Within r2SCAN, IrRhZnGa in F-43m (+1.5% biaxial strain in the (110) plane) (remark: without LO-TO splitting) is found to have a highest zone-center phonon of 221 cm-1.

LiO (lithium peroxide) in C2/m (-3.6% uniaxial strain along [010]) was studied in PBEsol (remark: without LO-TO splitting), where its highest zone-center phonon equals 886 cm-1. As measured, unstrained LiO (P63/mmc) has a highest zone-centre phonon of 788 cm⁻¹ (powder, Raman).

Within r2SCAN, SrCaAuP in F-43m (remark: without LO-TO splitting) is found to have a highest zone-center phonon of 162 cm-1.

Within PBEsol, Ag2CdSnSe2Te2 in Fmm2 (remark: without LO-TO splitting) is found to have a highest zone-center phonon of 201 cm-1.

Na$_2$AcYS$_4$ in P2/m (at 6 GPa) was studied in r2SCAN (remark: without LO-TO splitting), where its highest zone-center phonon equals 303 cm-1.

Within PET-MAD-S 1.6 (machine-learned potential), ZrSc$_2$Pt$_3$Pd$_3$In$_3$ in Imm2 (+1% biaxial strain in the (100) plane) (remark: without LO-TO splitting) is found to have a highest zone-center phonon of 212 cm-1.

Sr2Lu2Cu2Se3S3 in Cm (+3% uniaxial strain along [010]) was studied in PBEsol (remark: without LO-TO splitting), where its highest zone-center phonon equals 288 cm-1.

Ti$_3$Cu$_4$Ga$_2$ in P-62m was studied in MACE-MPA-0 (machine-learned potential) (remark: without LO-TO splitting), where its highest zone-center phonon equals 245 cm-1.

TiNbC$_2$ in R3m was studied in PET-OMat-S (machine-learned potential) (remark: without LO-TO splitting), where its highest zone-center phonon equals 682 cm-1.

Hf$_2$CuGa in Amm2 was studied in PET-OMat-S (machine-learned potential) (remark: without LO-TO splitting), where its highest zone-center phonon equals 234 cm-1.

Within r2SCAN, TaNbCu₃Al₃ in P4mm (remark: without LO-TO splitting) is found to have a highest zone-center phonon of 351 cm-1.

ZrSnO$_4$ in Cmmm was studied in r2SCAN (remark: without LO-TO splitting), where its highest zone-center phonon equals 765 cm-1.

Within PET-OMAD-S (machine-learned potential), AuGaS$_2$ in R-3m (remark: without LO-TO splitting) is found to have a highest zone-center phonon of 439 cm-1.

SrMg$_2$In in F-43m was studied in HISS (remark: without LO-TO splitting), where its highest zone-center phonon equals 192 cm-1.

Within MACE-MPA-0 (machine-learned potential), NiZnTe in F-43m (remark: without LO-TO splitting) is found to have a highest zone-center phonon of 151 cm-1.

Within r2SCAN, Cu3Au-type Mn$_3$Ge (+2% biaxial strain in the (001) plane) (remark: doubtful; without LO-TO splitting) is found to have a highest zone-center phonon of 264 cm-1.

Within r²SCAN+D3(BJ), TaWSe$_3$S in Pm (+0.75% biaxial strain in the (001) plane) (remark: without LO-TO splitting) is found to have a highest zone-center phonon of 364 cm-1.

BaCu$_2$O$_2$ in I4$_1$/amd (+4.5% shear strain between [001] and [100]) was studied in PBEsol (remark: without LO-TO splitting), where its highest zone-center phonon equals 611 cm-1.

Within LDA, MoRu$_2$Zn in Fm-3m (at 10 GPa) (remark: without LO-TO splitting) is found to have a highest zone-center phonon of 250 cm-1.

rutile niobium dioxide (on the lattice of MoO2) was studied in HSE06 (remark: without LO-TO splitting), where its highest zone-center phonon equals 617 cm-1.

Within MACE-MPA-0 (machine-learned potential), Ni$_5$Ge in Cmmm (remark: without LO-TO splitting) is found to have a highest zone-center phonon of 253 cm-1.

Ti$_3$Cu$_4$Sn$_2$ in P-62m was studied in PBEsol (remark: without LO-TO splitting), where its highest zone-center phonon equals 271 cm-1.

V$_5$Mo in Cmmm was studied in HSE06 (remark: without LO-TO splitting), where its highest zone-center phonon equals 294 cm-1.

Within PBEsol, Cs$_3$O$_4$F in I4/mmm (remark: without LO-TO splitting) is found to have a highest zone-center phonon of 1193 cm-1.